Computed values

LaIrIn5 (P4/mmm), -0.8% isotropic strain within the (001) plane; PBE; volume 24.7 Å³ per atom
hexagonal Ag2O (P-3m1), +3% isotropic strain within the (0001) plane; PBEsol; volume 14.0 Å³ per atom [expt.: unstrained Ag2O (Pn-3m): volume 17.98 Å³/atom (diffraction)]
CsCl-type HfPt; r²SCAN; volume 18.1 Å³ per atom [expt.: volume 16.85 Å³/atom (diffraction)]
Zr3SiO4 (Imm2); PBEsol; volume 12.4 Å³ per atom
PbSi4C7 (P-6); PBE+D3(BJ); volume 13.5 Å³ per atom
AlF3 (Pm-3m), initial space group: Pm-3m; PW91; volume 12.1 Å³ per atom [expt.: AlF3 (R-3c): volume 10.92 Å³/atom (diffraction)]
PbZnSe2 (R-3m); AM05; volume 23.6 Å³ per atom
TiCo (Pm-3m); PBE (remark: not the ground state); volume 13.3 Å³ per atom
CuPt-ordered In0.5Al0.5P (R3m); GFN1-xTB (tight binding); volume 23.8 Å³ per atom
AlB4N4As (Cm); rev-vdW-DF2; volume 12.0 Å³ per atom
ordered Sr0.5Ca0.5PbO3 (P4/mmm); PBEsol; volume 14.9 Å³ per atom
Sr2CoTeO6 (I4/m); MACE-MPA-0 (machine-learned potential); volume 13.2 Å³ per atom
RuNiCu3 (I4mm), -2.4% biaxial strain in the (110) plane; PBEsol; volume 11.4 Å³ per atom
V13Ni3 (P4/mmm); PBEsol; volume 12.4 Å³ per atom
ordered PtGe0.25Si0.75 (Cmc2_1); AM05; volume 15.1 Å³ per atom
BaIrAgIn2 (I4mm), -1% uniaxial strain along [110]; PET-MAD-S 1.6 (machine-learned potential); volume 25.0 Å³ per atom
YCuSe2 (P2_1/c), -1.5% isotropic strain within the (100) plane; PET-OMat-S+D3(BJ) (machine-learned potential); volume 19.9 Å³ per atom
LiFeN (P6_3mc), [0001] axis strained uniaxially by -0.75%; vdW-DF-C09; volume 10.4 Å³ per atom
CaFeGa (P-3m1); PBE; volume 20.8 Å³ per atom
ordered ZrIn1.5Al1.5 (P-4m2); PET-OMAD-S (machine-learned potential); volume 19.3 Å³ per atom
Cu3Ni (I4/mmm), [100] axis strained uniaxially by -2%; MEAM (force field); volume 11.5 Å³ per atom
ordered ScGa0.5Al0.5O3 (P-6m2), P = 4 GPa; LDA; volume 10.2 Å³ per atom
cubic perovskite BaRuO3; CHGNet 0.3.0 (machine-learned potential); volume 13.4 Å³ per atom [expt.: BaRuO3 (R-3m): volume 13.78 Å³/atom (diffraction)]
MgAg2SnS4 (I-4); PET-OMAD-S (machine-learned potential); volume 23.2 Å³ per atom
ordered GaP0.5As0.5 (Cm); r²SCAN; volume 21.4 Å³ per atom
Ba2TiO4 (I4/mmm); vdW-DF; volume 16.3 Å³ per atom [expt.: Ba2TiO4 (P21/c): volume 17.65 Å³/atom (diffraction)]
IrCuAl2 (Cmme), -1.2% isotropic strain within the (010) plane; PET-OMAD-S (machine-learned potential); volume 13.0 Å³ per atom
FeCoPtNi (Pmmm); PBE; volume 12.5 Å³ per atom
ordered Hf0.5Ti0.5Br2.5Cl1.5 (P1), +1.5% isotropic strain within the (001) plane; PET-OMAD-S+D3(BJ) (machine-learned potential); volume 27.4 Å³ per atom
Ti4CN3 (Pm-3m), [110] axis strained uniaxially by +0.5%; GFN1-xTB (tight binding); volume 9.4 Å³ per atom
AuCu5Sn4Bi2 (Cm), -2.25% isotropic strain within the (001) plane; r²SCAN; volume 19.8 Å³ per atom
Cd4ZnO5 (R-3m); PBEsol; volume 12.4 Å³ per atom